DFT results

formula  space group  system  functional  theoretical bandgap energy [eV]  measured
Ga₂Mo₃TiC₂  P3m1, trigonal  (112̄0) facet, 7.6 Å film  LDA  0.00  -
Cd₂BeTe₃  Cmc2₁, orthorhombic  -  HSE06  2.27  -
TiMnF₆  Fm3̄m, cubic  (0 0 1) facet, 11.9 Å film  HISS  4.85  -
ZrSHBr  R3m, rhombohedral  -  r2SCAN+D3(BJ)  2.31  -
Ga₂Au₅Ge₂  C2/m, monoclinic  (1 0 0) facet, 10.7 Å film  HSE06  0.00  -
ZrPdSb₂  -  (100)-oriented slab, about 8 Å thick (on the ordered crystal's own axes)  rVV10  0.00  -
SnIr₂LaSb  P4/nmm, tetragonal  -  PBEsol  0.00  -
KBr₂  C2/m, monoclinic  (0 1 0) facet, 9.8 Å film  HSE06  3.32  -
Lu₂Si₂O₇  P2₁/c, monoclinic  (0 1 0) facet, 15.9 Å film  vdW-DF2  3.84  bulk Lu2Si2O7 (C2/m): optical gap = 7.15 eV (10 K, exciton peak in synchrotron VUV luminescence excitation)
Rb₂PoCl₆  I4/m, tetragonal  -  LDA (VWN)  3.34  -
CdCa₂Sb₂  Cmc2₁, orthorhombic  (0 1 0) facet, 8.6 Å film  HSE12+SOC  1.09  -
Y₂La₃Mg  P4/mmm, tetragonal  -  HSE06  0.00  -